Calculated properties

PBE predicts that stishovite-type BeF₂ has a calculated minimum direct energy gap of 9.139 eV.
In experiments on unstrained MgSb2O6 (P42/mnm), the optical gap is 4.05 eV (the middle of three measurements from 3.86 to 4.3 eV, at an unstated temperature). PW91 predicts that tetragonal MgSb₂O₆ [P4₂/mnm, tetragonal] (+1.5% biaxial strain parallel to (001)) has a calculated minimum direct energy gap of 0.950 eV.